r²SCAN predicts that Cu3SbS4 (space group P-43m) has an a-axis lattice constant of 5.560 Å, a ρ of 4.257 g cm⁻³, an average nearest-neighbor distance of 2.400 Å and a longest S–neighbour distance in the first coordination sphere of 2.404 Å. When Cu3SbS4 (famatinite, I-42m) is measured, the density is 4.69 g/cm³ (299 K, X-ray cell volume).
MS1 gives Cd2Hg5S7 (space group R3m) (remark: doubtful: it includes the strain energy of another functional's geometry) an E_f of -0.27 eV/atom.
HSE06+BSE predicts that monoclinic benzene (C6H6) ((001) in-plane biaxial strain of -3%) has a binding energy of the lowest zero-momentum exciton of 2.184 eV and a real part of the complex refractive index at 589 nm with excitonic effects of 1.905.
SOGGA gives AlGaO3 (space group C2/c) ((001) in-plane biaxial strain of -0.8%) a calculated electronic band gap of 2.97 eV. When AlGaO3 (alloy, R-3c) is measured, the band gap is 6.45 eV (film, XPS energy-loss onset).
DFT-LDA predicts that LiZrPt2 (space group P4/mmm) (fixed LiNbPt2 cell) (remark: doubtful) has an average Fermi velocity of 5.909 10⁵ m/s.
r2SCAN+rVV10 predicts that ScCoSiC (space group Pmc21) has an E_f of -0.15 eV/atom.
DFT-LDA predicts that Fe2Co2Si (space group R-3m) (fixed Fe2Co2Al cell) has a magnetic moment of 1.34 μ_B/atom.
MS-B86bl gives ordered LuSc3Sb0.5As3.5 (space group Imm2) an E_f of -1.36 eV/atom.
GGA-PBEsol predicts that Ru2Ag2Co (space group R3m) (↑↑↓) has an average nearest-neighbor distance of 2.614 Å.
PET-OMAD-S (machine-learned potential) gives Zr6SiSb2 (space group P-62m) a frequency of the lowest Γ-point optical mode (negative values denote imaginary frequencies) of 85.51 cm⁻¹.
r2SCAN+D3(BJ) predicts that Y2S2Se (space group R-3m) (on the lattice of Bi2S2Se) has a single-crystal elastic constant C33 of 20.75 GPa, a single-crystal elastic constant C44 of 3.91 GPa and a Poisson's ratio (Voigt–Reuss–Hill average) of 0.266.
MACE-MPA-0 (machine-learned potential) predicts that PdSnSe4 (space group C2/m) (started as P-1) (remark: doubtful: it includes the strain energy of another functional's geometry) has an E_f of -0.27 eV/atom.
revTPSS predicts that PdNiSn2 (space group P4mm) (remark: doubtful: it includes the strain energy of another functional's geometry) has an E_f of -0.30 eV/atom.
HSE gives ordered AlP0.8Sb0.2 (space group R3m) a calculated lowest direct bandgap of 1.405 eV.
HSE predicts that LiMgPdPb (space group F-43m) has a single-crystal elastic constant C44 of 51.77 GPa, a Poisson's ratio (Voigt–Reuss–Hill average) of 0.307, a longitudinal sound speed in the polycrystalline material of 3.656 km s⁻¹, a speed of sound (shear waves, polycrystal) of 1.931 km s⁻¹ and a Θ_D (elastic) of 245.5 K.
HSE predicts that Sc4ZrFe5 (space group P4/mmm) (remark: doubtful: it relaxed to a cell whose proportions differ from the given one's by over 8%) has an E_f of -0.03 eV/atom.
DFT-LDA gives CN6O (space group Pnma) ((001) in-plane biaxial strain of +1.5%) (remark: doubtful) a m_h* (harmonic average over directions) of 3.275 m₀.
HSE gives BeMgO2 (space group I-42d) a ρ of 3.012 g cm⁻³, an average nearest-neighbor distance of 1.743 Å, an a-axis lattice constant of 4.288 Å, a unit-cell edge length c of 7.834 Å and an average distance from the Mg site to its 4 nearest neighbors of 1.961 Å.
GGA-PBEsol gives LaAlS3 (space group R-3c) (-3% uniaxial strain along [1-100]) a strain energy E_s of 3.883 meV/atom and a uniaxial stress (+ tensile, − compressive) of -2.218 GPa.
rev-vdW-DF2 predicts that TiReS4 (space group P-3m1) (under an applied pressure of 3 GPa) has an a-axis lattice constant of 3.242 Å, a unit-cell edge length c of 22.80 Å, a ρ of 5.797 g cm⁻³, an average nearest-neighbor distance of 2.400 Å, a minimum distance from Ti to its nearest neighbors of 2.392 Å and a longest Ti–neighbour distance in the first coordination sphere of 2.423 Å.
HSEsol predicts that RuNi2Al3 (space group P-3m1) has a calculated electronic band gap of 0.00 eV.
AM05 gives Ba8Te3SeH8 (space group C2/m) (remark: doubtful: it includes the strain energy of another functional's geometry) an E_f of -1.16 eV/atom.
PET-MAD-S 1.6 (machine-learned potential) gives AuIn (space group P21/m) a G_VRH of 18.19 GPa, an E_VRH of 50.48 GPa, a Poisson's ratio (Voigt–Reuss–Hill average) of 0.388, a longitudinal sound speed in the polycrystalline material of 2.853 km s⁻¹, a speed of sound (shear waves, polycrystal) of 1.223 km s⁻¹ and a Θ_D (elastic) of 148.5 K.
r²SCAN gives TiCoSi (space group P-62m) (-1.5% biaxial strain in the (10-10) plane) a V/N of 12.5 Å³/atom.
HSE predicts that IrPd8 (space group I4/mmm) has an E_f of 0.07 eV/atom.
SevenNet-0 (machine-learned potential) predicts that KTl3I4 (space group Cmmm) has a V/N of 45.7 Å³/atom.
Stillinger-Weber (force field) predicts that ordered Cd0.25Hg0.25Zn0.5S (space group Fmm2) has a ΔE relative to the I-4 configuration of 5.798 meV/atom.
HSE gives Ti3Mo2 (space group R-3m) (remark: doubtful: it includes the strain energy of another functional's geometry) an E_f of -0.09 eV/atom.
r²SCAN gives ZrSi2 (space group P6222) an E_f of -0.50 eV/atom. In the lab, ZrSi2 (orthorhombic, Cmcm) shows a formation enthalpy of -159.5 kJ/mol.
r²SCAN gives V4Rh4As3P (space group Pm) (on the lattice of Nb4Rh4As3P) an average nearest-neighbor distance of 2.470 Å and an average first-shell bond length around the V site of 2.903 Å.
GGA-PBEsol predicts that GeO2 (space group Pbca) (fixed TiO2 cell) has a m_h* (harmonic average over directions) of 3.273 m₀ and an optical transition energy (median) of 8.295 eV.
HSE gives KAgO2 (space group Pmmm) ((001) in-plane biaxial strain of -2%) a longest O–neighbour distance in the first coordination sphere of 1.984 Å and an out-of-plane strain normal to (001) of 1.015 %.